| compound | space group | case | method | remark | result | measured |
|---|---|---|---|---|---|---|
| triclinic C₆H₆B₂F₂O₄ | No. 2 | - | rVV10 | doubtful | hole conductivity effective mass (directional harmonic mean) 3.636 m0 | - |
| MgHg3Se4 | Pmm2 | - | TM | doubtful: it includes the strain energy of another functional's geometry | energy relative to the I-42m ordering -1.389 meV per atom | - |
| cubic Co | No. 223 | - | rSCAN | - | DOS near EF (about ±0.2 eV) 1.105 states/eV per atom; near-EF spin polarization -76.81 %; largest local spin magnetic moment μ_spin 1.917 Bohr magnetons | Co (P63/mmc): ordered moment = 1.72 μB (for Co, 0 K, neutron diffraction) |
| Cu3Co2PtNi2 | Fmmm | - | PBEsol+DMFT | - | computed band gap Eg 0.00 eV | - |
| tetragonal Ga₂NbV₂ | No. 127 | -0.8% uniaxial strain along [110] | DFT-PBEsol | - | volume per atom 14.6 Å³/atom | - |
| zircon-type VScO₄ | No. 141 | -1.5% biaxial strain in the (110) plane | DFT-PBEsol | - | computed band gap Eg 2.65 eV | unstrained VScO4 (I41/amd): optical gap = 3.49 eV (77 K, lowest band of the luminescence excitation spectrum) |
| tetragonal SnZr₂ | No. 139 | - | DFT (LDA) | - | heat of formation -0.56 eV atom⁻¹ | - |
| cubic Cr₃As | No. 223 | - | DFT (r2SCAN) | - | heat of formation 0.11 eV atom⁻¹ | - |
| Sc2Co3Al | P63/mmc | on the lattice of Sc2Co3In | PET-OMat-S (machine-learned potential) | doubtful: it relaxed to a cell whose proportions differ from the given one's by over 8% | B0 83 GPa | - |
| tetragonal Ga₅Cu₂Ti | No. 139 | -0.5% biaxial strain in the (001) plane | DFT (r2SCAN) | - | lattice parameter along the a axis 3.815 Å; unit-cell edge length c 15.70 Å; ρ 7.608 g cm⁻³; mean distance to the closest neighbouring atom 2.614 Å; minimum first-shell distance around Cu 2.586 Å; d_max from Cu to its first coordination shell 2.700 Å | - |
| CaCuAuSn2 | P-1 | - | DFT-PBEsol | - | heat of formation -0.43 eV atom⁻¹ | - |
| In2AlBN4 | Pm | - | DFT (r2SCAN) | - | volume per atom 11.5 Å³/atom | - |
| γ-CuTi-type AgTi | - | - | DFT (r2SCAN) | doubtful | Fermi velocity averaged over the Fermi surface 4.241 10⁵ m/s | - |
| orthorhombic Li₃PO₄ | No. 62 | +2% biaxial strain in the (010) plane | PET-OMAD-S (machine-learned potential) | - | frequency of the lowest Γ-point optical mode (negative values denote imaginary frequencies) 82.03 cm-1 | - |
| trigonal MnN₂S₂ | No. 164 | - | rev-vdW-DF2 | - | net magnetization 0.57 μB/atom | - |
| orthorhombic Al₃InPAs₃ | No. 25 | - | hybrid DFT (HSE06) | - | lattice parameter along the a axis 4.046 Å; lattice constant b 4.046 Å; unit-cell edge length c 11.47 Å; ρ 3.993 g cm⁻³; mean distance to the closest neighbouring atom 2.456 Å; minimum first-shell distance around In 2.599 Å | - |
| monoclinic CuAg₄Mo₃ | No. 10 | - | DFT (r2SCAN) | - | reflectance R at λ = 589 nm 60.52 %; index of refraction n for 589 nm light 3.330; k (589 nm) 3.872; index of refraction n for 193 nm light 1.287; k (193 nm) 1.976 | - |
| orthorhombic ordered Ge₀.₅Si₃.₅C | No. 44 | +2.25% shear strain between [010] and [001] | DFT-PBEsol | - | DOS near EF (about ±0.2 eV) 0.096 states/eV per atom; energy difference ΔE with respect to the unstrained lattice 2.485 meV per atom; stress in shear 2.273 GPa | - |
| monoclinic Bi₄Sn₄RbCs₃ | No. 8 | - | DFT-PBEsol | - | volume per atom 41.7 Å³/atom | - |
| cubic InWCa₂O₆ | No. 225 | on the lattice of Ba2WInO6 | DFT (LDA) | - | computed band gap Eg 0.00 eV | - |
| monoclinic Fe₂P₂O₇ | No. 14 | - | SCAN | - | largest local spin magnetic moment μ_spin 3.679 Bohr magnetons | - |
| orthorhombic CoRu₃Hf₄ | No. 47 | -0.5% biaxial strain in the (001) plane | DFT (r2SCAN) | - | DOS near EF (about ±0.2 eV) 0.358 states/eV per atom; near-EF spin polarization 43.73 %; largest local spin magnetic moment μ_spin 1.542 Bohr magnetons | - |
| rhombohedral Cu₃CoPt₄O₈ | No. 166 | - | hybrid DFT (HSE06) | - | computed band gap Eg 0.00 eV | - |
| rhombohedral Pt₃Fe₃Mn₂ | No. 160 | - | DFT-PBEsol | doubtful: the run may have ended in a false, metastable or unconverged electronic or spin state | DOS near EF (about ±0.4 eV) 1.021 states/eV per atom; largest local spin magnetic moment μ_spin 3.279 Bohr magnetons | - |